Computed values

compound & symmetry & case & functional & result & measured \\
\hline
AlMnCu2Se4 & I-4 & - & HSE & cell volume per atom 22.5 Å3/atom & - \\
monoclinic SnLi2O3 & C2/c & - & Meep, on r2SCAN with the gap of HSE06 & metalens zone efficiency at 365 nm 42.7 % & - \\
V5CuO12 & C2 & - & Slack's formula on r2SCAN+U's elastic constants & κ_L (Slack, 300 K) 2.4 W/(m·K) & - \\
RuLiO2 & Pnnm & - & r²SCAN & max. atomic moment 0.10 Bohr magnetons; magnetization 0.06 T; magnitude of the spin polarization at the Fermi level 5 % & - \\
Cu2GaS3 & Cc & - & HSE & calculated energy gap 0.00 eV & - \\
PtZnMgO4 & Imma & - & r²SCAN & bulk modulus K 162 GPa & - \\
ScRhSi2 & Pnma & - & r2SCAN with the coupling to phonons & linear specific heat coefficient γ_el (r2SCAN, incl. any SOC correction) 1.87 mJ/(mol K²) & - \\
MgCN2 & R-3m & temperature: 300 & HSE & lattice thermal conductivity along the c axis at 300 K (BTE, HSE06) 26.03 W/(m·K) & - \\
Gd2MoO6 & C2/c & - & r2SCAN+U with independent particles and r2SCAN+U's gap & difference in optical absorption threshold between polarizations 0.09 eV; ε_∞ (IPA) 5.12; linear absorption coefficient at a wavelength of 589 nm 0.00 per μm; photovoltaic efficiency limit for an absorber thickness of 100 nm 2.6 % & - \\
hcp Ru & P6_3/mmc & - & r²SCAN & Fermi velocity (RMS average) 7.29 10⁵ m/s; plasma frequency along the a axis 8.60 eV; b-axis plasma frequency 8.60 eV; c-axis plasma energy ħω_p 9.72 eV & - \\
Mn6Si2B & P-62m & - & r2SCAN, with independent particles & Im(ñ) of the film at 248 nm 1.76; optical constant n of the film at a wavelength of 248 nm 2.15 & - \\
Ca4FeAl5Si6O26H2 & Pm & - & r2SCAN+U & largest d_33 over all crystal orientations 3.1 pC/N; e_33,max 0.31 C m⁻²; maximum e31,f 0.39 C m⁻²; hydrostatic piezoelectric strain constant 0.4 pC/N; largest shear component of the piezoelectric tensor d_ij 7.1 pC/N & - \\
GaRuHf & P-62m & gap: HSE06 & PBEsol, with independent particles & thickness needed to block 193 nm light to OD 3 51 nm; optical constant n of the film at a wavelength of 193 nm 1.75; Im(ñ) of the film at 193 nm 2.09 & - \\
chalcopyrite GaSb0.5As0.5 & - & - & ensemble Monte Carlo (on r2SCAN's valleys corrected by HSE06) & mean electron velocity over the first 50 nm of travel (E = 100 kV/cm) 5.65 10⁷ cm/s; electron v_d (100 kV/cm) 0.59 10⁷ cm/s & - \\
Ga2BaSiS6 & P1 & - & DD-RSH-CAM with spin-orbit coupling & calculated energy gap 4.32 eV & Ga2BaSiS6 (alloy, R3): band gap 3.75 eV \\
SnBeAg2Se4 & I-4 & temperature: 300, grain: 20 & r2SCAN+rVV10 & κ_L along c at 300 K (r2SCAN-BTE) 0.58 W/(m·K) & - \\